Simulation summary

Q: What does r²SCAN+rVV10 give for CsKSnSeS₂ [C2/m, #12]?
A: The computed band gap is 2.45 eV.

As measured, K2SeBr6 (Fm-3m) has a volume of 30.91 Å³/atom (diffraction).
Task: estimate the r²SCAN+rVV10 result for potassium hexabromoselenate [Fm3̄m, #225].
Answer: volume 30.9 Å3/atom

Task: estimate the DFT-r2SCAN result for Sc₂ZnN [Cmcm, #63].
Answer: computed band gap 0.00 eV

Q: What does DFT-r2SCAN give for FeNi3 [C2/m]?
A: The imaginary part of the interband dielectric function at 0.5 eV is 46, the imaginary part of the interband dielectric function at 0.75 eV is 25, the imaginary part of the interband dielectric function at 1 eV is 25, the imaginary part of the interband dielectric function at 1.25 eV is 29, the imaginary part of the interband dielectric function at 1.5 eV is 28 and the imaginary part of the interband dielectric function at 2 eV is 26.

Q: What does DFT-r2SCAN give for BaAg3In2 [P6/mmm]?
A: The width of the photon-energy range with hyperbolic dispersion is 0.00 eV and the average interband ε₂ between 800 and 2500 nm is 31.

Task: estimate the DFT-r2SCAN result for LaIr₃Si₂ [P6/mmm, #191].
Answer: ε_1 at 633 nm 1.7 and dielectric loss factor ε″ at 633 nm wavelength 17

Q: What does DFT-r2SCAN give for Sc2ZnGa5 [Pbam]?
A: The Ga 4p orbital occupancy per atom is 2.2 and the occupied Ga 4p band centre relative to E_F is -3.71 eV.

Task: estimate the DFT-r2SCAN result for Mn2TiSn [Fm-3m].
Answer: magnetisation μ_0M 0.92 T and spin polarization P at the Fermi energy -37 %